formula	symmetry	system	theory	remark	result	observed
HgZnTe2	R3m	Ga substituting for Zn, 1 in 7	r2SCAN	-	substitution energy 1.09 eV	-
In2PAs	Pmn21	-	PBE	-	mean atomic volume 27.8 A^3/atom	-
YRu2Si2	I4/mmm	-	PBEsol	-	mean atomic volume 16.2 A^3/atom	-
PbSnSTe	R3m	-	PBE	doubtful	lowest zone-centre optic mode frequency (negative when imaginary) 25.47 cm⁻¹	-
Hf2TiCN2	P3m1	(11-20)-oriented surface, 6.3 Å film	r2SCAN	-	mean distance to the closest neighbouring atom 2.074 angstrom; vertical distance between the film's topmost and bottommost nuclei 4.684 angstrom; shortest interatomic distance 1.993 angstrom	-
WMoTe4	Cm	two-dimensional (2D) nanosheet, 1 layer	r2SCAN+D3(BJ)	-	formation energy from the elements -0.10 eV per atom	-
CdZn3S2Se2	Cmm2	neutral V_Zn center (site 2 of 2), 32-atom cell, from the pure elements	PBEsol	-	formation energy E_f 3.46 eV	-
InGa3Se3S	P3m1	Al_Ga center (next to 1 Ga and 3 S), 1 in 12	HSE06@PBE	-	calculated max. energy gap near EF 1.462 eV; calculated E_LUMO − E_HOMO 1.462 eV	-
Ga5AlAs6	Cm	(010)-oriented surface, 18.3 Å film	HSE06@PBE	-	electron affinity (EA) 3.89 eV	-
rock-salt NaH	-	-	PBE	-	mean atomic volume 14.1 A^3/atom	volume = 14.53 Å³/atom (diffraction)
SrCuNiAs2	I-4m2	-	PBEsol	-	a-axis lattice constant 4.138 angstrom; c-axis length 10.33 angstrom; calculated density 6.752 g/cm^3; mean distance to the closest neighbouring atom 2.569 angstrom; shortest interatomic distance 2.404 angstrom	-
GeSi3O8	Cmmm	neutral O vacancy (site 2 of 3), 24-atom cell, from the pure elements	revPBE+D3(BJ)	doubtful: it includes the strain energy of another functional's geometry	formation energy E_f 5.18 eV	-
Nb6O3SiC2	C2	-	r2SCAN	-	formation energy from the elements -1.03 eV per atom	-
half-Heusler YPtSb	-	-	PBE	-	a-axis lattice constant 6.619 angstrom; calculated density 9.295 g/cm^3; mean distance to the closest neighbouring atom 2.866 angstrom; average distance from Pt to its 8 nearest neighbors 2.866 angstrom	a = 6.538 Å (polycrystal, powder X-ray diffraction at room temperature)
L11 PtAg	R-3m	(11-20) surface, 6.9 Å film	PBEsol	-	mean distance to the closest neighbouring atom 2.683 angstrom; vertical distance between the film's topmost and bottommost nuclei 5.662 angstrom; shortest interatomic distance 2.575 angstrom	-
In2GaS3	-	sheet	PBEsol	doubtful	electron affinity (EA) 4.55 eV	-